Computed values

* AgHg2GaSe4 (space group I-42m): r2SCAN unit-cell parameter a 6.097 Å, cell length c 11.72 Å
* V3Ni (space group #223), vanadium-site Zr (Zr(V)), 1 in 24: r2SCAN unit-cell parameter a 4.669 Å, average bond length at the dopant site (14 nearest neighbors) 2.783 Å, volume change per atom 2.179 %
* RbLiCrO4 (space group #159): r2SCAN unit-cell parameter a 5.362 Å, cell length c 9.182 Å; vs measured: a = 5.402, c = 9.175 Å (single crystal, 293 K, single-crystal X-ray diffraction)
* TaRh4 (space group #139): r2SCAN unit-cell parameter a 2.747 Å, cell length c 19.21 Å, mass per unit volume 13.57 g/cm3, mean distance to the closest neighbouring atom 2.708 Å, average nearest-neighbor distance around Ta (CN = 12) 2.759 Å
* InB4P5 (space group #44), In-site Si (Si(In)), 1 in 5: r2SCAN unit-cell parameter a 3.326 Å, cell length b 17.20 Å, cell length c 4.772 Å, average bond length at the dopant site (4 nearest neighbors) 2.256 Å, volume change per atom -1.557 %
* B1 indium mononitride, In-site Pt (Pt(In)), 1 in 16: r2SCAN unit-cell parameter a 4.660 Å, average bond length at the dopant site (6 nearest neighbors) 2.211 Å, volume change per atom -0.140 %
* B2 CoGa, Co-site Ca (Ca(Co)), 1 in 16: PBEsol unit-cell parameter a 2.881 Å, average bond length at the dopant site (8 nearest neighbors) 2.652 Å, volume change per atom 4.435 %
* sodium zinc arsenate (NaZnAsO4) (space group #82): r2SCAN unit-cell parameter a 5.071 Å, cell length c 7.779 Å
* Sc5As4Se (space group #12): r2SCAN unit-cell parameter a 6.696 Å, cell length b 19.36 Å, cell length c 3.870 Å
* HfZrNiSi3 (space group #6): r2SCAN unit-cell parameter a 3.752 Å, cell length b 3.654 Å, cell length c 7.272 Å, mass per unit volume 7.118 g/cm3, mean distance to the closest neighbouring atom 2.594 Å, average nearest-neighbor distance around Hf (CN = 10) 2.734 Å
* LiCaAs, film with its surfaces parallel to the (001) planes, about 8 Å thick: PBEsol unit-cell parameter a 4.271 Å, cell length b 7.156 Å, mean distance to the closest neighbouring atom 2.641 Å, thickness between the outermost atoms 6.602 Å
* SrAl2Te4 (space group #97): HSE06 unit-cell parameter a 8.368 Å, cell length c 6.692 Å, mass per unit volume 4.621 g/cm3, mean distance to the closest neighbouring atom 2.756 Å, minimum atomic pair distance r_min 2.628 Å
* CaAg2 (space group #74), Ca-site Zr (Zr(Ca)), 1 in 8: r2SCAN unit-cell parameter a 4.631 Å, cell length b 7.130 Å, cell length c 8.165 Å, average bond length at the dopant site (16 nearest neighbors) 3.372 Å, volume change per atom -2.551 %
* Ag4SnSe5 (space group I4/m): r2SCAN unit-cell parameter a 8.884 Å, cell length c 5.523 Å, mass per unit volume 7.200 g/cm3, mean distance to the closest neighbouring atom 2.687 Å, minimum atomic pair distance r_min 2.678 Å
* RhCo5Ni (space group #160): PBEsol unit-cell parameter a 2.511 Å, cell length c 42.44 Å, mass per unit volume 9.805 g/cm3, mean distance to the closest neighbouring atom 2.446 Å, minimum atomic pair distance r_min 2.427 Å
* PdIn (space group #221), In-site As (As(In)), 1 in 16: r2SCAN unit-cell parameter a 3.266 Å, average bond length at the dopant site (8 nearest neighbors) 2.843 Å, volume change per atom -0.040 %